Calculated properties

## HfNiGa2 (#63)
HSE06 results
average volume per atom: 15.1 Å3/atom
experiment: HfNiGa2 (I4mm): volume 15.16 Å³/atom (diffraction)

## MgVO2 (#12)
HSE06 results
ΔHf: -2.70 eV per atom

## IrSF (#156)
PET-MAD-S 1.6+D3(BJ) (machine-learned potential) results
remark: without LO-TO splitting
highest-frequency Γ mode without LO–TO splitting: 437 cm⁻¹

## AgAuZnSiTe4 (#82)
HSE06 results
computed direct band gap: 0.634 eV

## Ni2Cu7 (Immm)
LDA results
computed Eg: 0.00 eV

## Pd4Ir4Si3Ge (I4mm)
HSE06 results
ΔHf: -0.63 eV per atom

## MnPtPdSi (F-43m), at 4 GPa
LDA results
computed Eg: 0.00 eV

## PdPtGe (P63mc), +1.2% biaxial strain in the (0001) plane
PBEsol results
average volume per atom: 15.7 Å3/atom